First-principles data

In experiments on InSbNi2O6 (R3), the ordered moment is 1.89 μB (trigonal corundum-related Ni3TeO6 type, for Ni, 1.7 K, neutron powder diffraction).
Task: estimate the PBE+U result for InSbNi<sub>2</sub>O<sub>6</sub> (R3, #146) (remark: not the ground state).
Answer: maximum spin magnetic moment on a single atom 1.808 Bohr magnetons

Q: What does DFT (PBEsol) give for the (111) surface of GdPd3 (Pm-3m) (9.4 Å film)?
A: The maximum spin magnetic moment on a single atom is 6.792 Bohr magnetons.

Q: What does DFT (PBE) give for LiRuF<sub>6</sub> (R-3, #148)?
A: The maximum spin magnetic moment on a single atom is 2.088 Bohr magnetons.

In the lab, V2O3 (R-3c) shows an ordered moment of 1.2 μB (for V).
Q: What does DFT (PBE) give for corundum divanadium trioxide?
A: The maximum spin magnetic moment on a single atom is 1.054 Bohr magnetons.

Experiment gives MnI2 (P-3m1) an ordered moment of 4.6 μB (CdI2 type, for Mn, helimagnetic phase).
Task: estimate the rev-vdW-DF2 result for CdI2-type manganous iodide (remark: not the ground state).
Answer: maximum spin magnetic moment on a single atom 4.338 Bohr magnetons

Q: What does DFT (PBE) give for the (100) surface of FeAlF<sub>5</sub> (Immm, #71) (9.0-Å-thick slab)?
A: The maximum spin magnetic moment on a single atom is 3.350 Bohr magnetons.

Q: What does DFT (PBE) give for C substituting for N (site 4 of 4) in ScAl5N6 (R3) (1 in 12) (remark: doubtful)?
A: The maximum spin magnetic moment on a single atom is 0.145 Bohr magnetons.

Task: estimate the HSE06@PBE result for N substituting for O (3-fold site) in ZrO2 (Pca21) (1 in 16) (remark: doubtful: differences from other cells or methods may come from unequal k-meshes, smearings or other settings).
Answer: maximum spin magnetic moment on a single atom 0.265 Bohr magnetons

As measured, CoCl2 (rhombohedral, R-3m) has an ordered moment of 3.1 μB (for Co, neutron diffraction).
Task: estimate the TPSS result for cobaltous chloride (P-3m1, #164).
Answer: maximum spin magnetic moment on a single atom 2.543 Bohr magnetons

Q: What does mBJ give for Bi substituting for Se in Zn2SeTe (R3m) (14.3% Bi)?
A: The maximum spin magnetic moment on a single atom is 0.304 Bohr magnetons.

Task: estimate the DFT (PBEsol) result for the (100) surface of Li<sub>2</sub>CrF<sub>6</sub> (P4<sub>2</sub>/mnm, #136) (4.6-Å-thick slab).
Answer: maximum spin magnetic moment on a single atom 1.516 Bohr magnetons

Q: What does DFT-LDA give for a sheet of MnBiSbTe4 (R3m) (1 layer)?
A: The maximum spin magnetic moment on a single atom is 4.562 Bohr magnetons.

Task: estimate the DFT (PBE) result for the (010) surface of HfVO4 (Cmmm) (10.0 Å film).
Answer: maximum spin magnetic moment on a single atom 1.309 Bohr magnetons

Task: estimate the DFT (PBE) result for In<sub>4</sub>Sc<sub>4</sub>Cd<sub>4</sub>O<sub>15</sub>N (R3m, #160).
Answer: maximum spin magnetic moment on a single atom 0.636 Bohr magnetons

Task: estimate the r2SCAN meta-GGA result for KMgNiO<sub>6</sub>I (P312, #149).
Answer: maximum spin magnetic moment on a single atom 1.646 Bohr magnetons

Q: What does DFT (PBE) give for a neutral vacant arsenic site in B<sub>2</sub>SbAs (P-4m2, #115) (calculated in a cell of 32 atoms)?
A: The maximum spin magnetic moment on a single atom is 0.092 Bohr magnetons.

Task: estimate the vdW-DF-cx result for MnCr2O4 (I41md).
Answer: maximum spin magnetic moment on a single atom 4.150 Bohr magnetons

Q: What does r2SCAN+rVV10 give for tetragonal CuPb2TeO6 (I4/m)?
A: The maximum spin magnetic moment on a single atom is 0.685 Bohr magnetons.

Q: What does DFT (PBE) give for a neutral Ge vacancy in GeSi2N4 (P21/m) (28-atom cell) (remark: doubtful)?
A: The maximum spin magnetic moment on a single atom is 0.615 Bohr magnetons.

Task: estimate the DFT (PBEsol) result for a nitrogen-for-oxygen substitution (next to 1 Ge and 2 Si) in ordered Ge<sub>0.5</sub>Si<sub>0.5</sub>O<sub>2</sub> (Cmmm, #65) (+1% equibiaxial strain parallel to (001), a {001} plane of the underlying tetragonal lattice, N doping level 25%) (remark: doubtful).
Answer: maximum spin magnetic moment on a single atom 0.306 Bohr magnetons

Task: estimate the DFT-LDA result for the (001) surface of yttrium orthochromite (Pnma, #62) (7.8-Å-thick slab) (remark: not the ground state).
Answer: maximum spin magnetic moment on a single atom 2.905 Bohr magnetons

Q: What does DFT-LDA give for a gallium-for-lead substitution in lead(II) titanate (Pm, #6) (on 1 of 6 sublattice sites)?
A: The maximum spin magnetic moment on a single atom is 0.671 Bohr magnetons.

Task: estimate the DFT-LDA result for KCoO<sub>2</sub> (Cmme, #67).
Answer: maximum spin magnetic moment on a single atom 2.200 Bohr magnetons

In experiments on NiWO4 (P2/c), the ordered moment is 2.25 μB (for Ni, by neutron diffraction, on a single crystal).
Task: estimate the r2SCAN+rVV10 result for NiWO4 (P2/c) (remark: not the ground state).
Answer: maximum spin magnetic moment on a single atom 1.640 Bohr magnetons

As measured, Mg2Pr (Fd-3m) has an ordered moment of 2 μB (for Pr, neutron powder diffraction).
Task: estimate the DFT (PBE) result for cubic Laves phase Mg<sub>2</sub>Pr.
Answer: maximum spin magnetic moment on a single atom 2.380 Bohr magnetons

Task: estimate the TPSS result for Co substituting for Fe in epsilon-FeSi (P213) (25% Co).
Answer: maximum spin magnetic moment on a single atom 0.979 Bohr magnetons

Q: What does DFT (PBEsol) give for a neutral gallium-on-selenium antisite defect in a sheet of gallium monoselenide (calculated in a cell of 36 atoms)?
A: The maximum spin magnetic moment on a single atom is 0.121 Bohr magnetons.

Task: estimate the PBE+D3(BJ) result for a freestanding sheet of VSn<sub>2</sub>S<sub>6</sub> (C2/m, #12) (2 ML).
Answer: maximum spin magnetic moment on a single atom 1.006 Bohr magnetons

Q: What does rev-vdW-DF2 give for a freestanding sheet of RuFeCl<sub>6</sub> (R3, #146) (2 ML) (remark: doubtful)?
A: The maximum spin magnetic moment on a single atom is 3.704 Bohr magnetons.

Task: estimate the RPBE+U result for KMnS<sub>2</sub> (C2/c, #15).
Answer: maximum spin magnetic moment on a single atom 3.988 Bohr magnetons

Q: What does DFT (PBEsol) give for N substituting for O (site 3 of 8) in SnSiO4 (P21) (1 in 16)?
A: The maximum spin magnetic moment on a single atom is 0.525 Bohr magnetons.

Experimentally, NaCrSe2 (R-3m) has an ordered moment of 2.36 μB (for Cr, powder neutron diffraction).
Q: What does PBE+U give for NaCrSe<sub>2</sub> (R-3m, #166)?
A: The maximum spin magnetic moment on a single atom is 3.446 Bohr magnetons.